HSE06 run on rutile titanium(IV) oxide (space group No. 136), +2% uniaxial strain along [100], other dimensions held finished: calculated electronic band gap = 3.38 eV [experiment: unstrained TiO2 (rutile, P42/mnm): band gap = 3.0 eV]
PBEsol run on MoReS4, freestanding sheet, -0.8% biaxial strain in its plane finished: calculated electronic band gap = 0.00 eV
PBE0 run on tetragonal PbTiO3 (space group P4mm), -0.5% biaxial strain in the (001) plane finished: calculated electronic band gap = 3.94 eV
PBE run on rhombohedral silver chromium disulfide (AgCrS2) (space group No. 160), spins alternating (0001) planes finished: calculated electronic band gap = 1.05 eV
HSE06 run on trigonal Cu2InScO4 (space group No. 149) finished: calculated electronic band gap = 2.49 eV
PBE run on hexagonal WMoSe4 (space group No. 187), +2.4% shear strain between [1-100] and [11-20] finished: calculated electronic band gap = 0.78 eV [experiment: Mo0.5W0.5Se2 (monolayer, P63/mmc): optical gap = 1.57 eV (monolayer, 300 K, photoluminescence)]
PBE run on Ca4PTaS8 (space group C2/m) finished: calculated electronic band gap = 0.00 eV
GW (G₀W₀@PBE) run on rhombohedral moly disulfide, -2% biaxial strain in the (0001) plane finished: calculated electronic band gap = 1.28 eV
PBE run on monoclinic Sc4AlN5 (space group No. 12), +3% biaxial strain in the (010) plane finished: calculated electronic band gap = 0.23 eV
PBE run on TiGeSi (space group F222), +1% biaxial strain in the (001) plane finished: calculated electronic band gap = 0.00 eV
PBE+D3(BJ) run on ZnSnO2 (space group P4mm) finished: calculated electronic band gap = 1.46 eV
rev-vdW-DF2 run on AlBN2 (space group P-6m2), on the lattice of FeBN2 finished: calculated electronic band gap = 2.07 eV
PBE run on hexagonal Ir3Ni3GeSi2 (space group No. 174), -0.75% biaxial strain in the (0001) plane finished: calculated electronic band gap = 0.00 eV
PBE run on orthorhombic Ba2ZrTiSe6 (space group No. 25), at 1.5 GPa finished: calculated electronic band gap = 0.00 eV
HSE06@PBE run on trigonal Ga2PAs (space group No. 156), -3% biaxial strain in the (10-10) plane, other dimensions held finished: calculated electronic band gap = 1.51 eV [experiment: unstrained Ga2PAs (alloy, F-43m): band gap = 2.0 eV (300 K)]
HSE06@PBE run on PbFCl-type CaFCl, on the lattice of SrFCl finished: calculated electronic band gap = 7.21 eV
HSE06 run on Ga2AlPAs2 (space group P3m1) finished: calculated electronic band gap = 1.72 eV
HSE06@PBE run on BaHgTe2 (space group R-3m) finished: calculated electronic band gap = 0.89 eV
PBE run on monoclinic Cs3AlO3 (space group No. 14), +4.5% shear strain between [100] and [010] finished: calculated electronic band gap = 2.54 eV
PBE run on Ge3Si3N8 (space group P-6), -2% uniaxial strain along [0001] finished: calculated electronic band gap = 2.92 eV
PBEsol run on monoclinic hafnium zirconate (HfZrO4) (space group No. 11) finished: calculated electronic band gap = 4.18 eV
PBE run on monoclinic TaSi3C2Ge2 (space group No. 6), -0.8% uniaxial strain along [100] finished: calculated electronic band gap = 0.00 eV
HSE06 run on orthorhombic CaMnAsBr (space group No. 25) (remark: not the ground state) finished: calculated electronic band gap = 0.00 eV
PBEsol run on BiSb3Se2Te4, sheet finished: calculated electronic band gap = 0.63 eV